DFT results

| Crystal | Symmetry | System | experimental value | Method | Computed min. direct gap [eV] |
|---|---|---|---|---|---|
| RbNaCdSe₂ | I4̄m2, #119 | in the unit cell of RbNaCdS₂ | - | HSE03 | 1.916 |
| ZrSnO4 | Cmmm | - | - | DFT-r2SCAN | 2.810 |
| BaCaSbF | P4/nmm, #129 | in the unit cell of BaCaAsF | - | DFT (LDA) | 1.063 |
| Ag₂InGaSeTe₃ | P1, #1 | at p = 2 GPa | - | DFT (LDA) | 0.178 |
| Sc2GeSb2Te7 | P-3m1 | - | - | DFT-HSE06 | 0.852 |
| KGaGe | P6₃/mmc, #194 | - | - | r2SCAN0 | 1.784 |
| InGa₇Se₆S₂ | P3m1, #156 | - | - | r2SCAN+D3(BJ)-ATM | 1.397 |
| ordered Ga₀.₂₅Al₀.₇₅N | C2/m, #12 | at p = 8 GPa | Ga0.25Al0.75N (alloy, wurtzite, P63mc): band gap = 5.25 eV (film, 300 K, deep-UV photoluminescence) | DD-RSH-CAM | 5.889 |